First-principles data

HSE run on Cu2ZnGeSe2S2 (space group Pmn21) finished: volume = 20.5 Å³ per atom
r²SCAN run on tetragonal Li3Ag7Sn2 (space group I4/mmm) finished: volume = 17.6 Å³ per atom
r2SCANh run on monoclinic CaMg15W8O40 (space group Cm) finished: volume = 12.1 Å³ per atom
r2SCAN+U run on monoclinic ThTi2O6 (thorium titanate) (space group C2/m) finished: volume = 12.9 Å³ per atom [experiment: volume = 12.86 Å³/atom (diffraction)]
r²SCAN run on cubic GdHg2Sn (space group Fm-3m) finished: volume = 24.8 Å³ per atom
HSE run on BiTaO4 (space group P-1) finished: volume = 13.7 Å³ per atom [experiment: BiTaO4 (Pnna): volume = 13.72 Å³/atom (diffraction)]
r²SCAN run on tetragonal Sc4Ge2C (space group I4/mmm) finished: volume = 19.0 Å³ per atom
r²SCAN run on trigonal TaCo3Ga2 (space group P-3m1) finished: volume = 12.5 Å³ per atom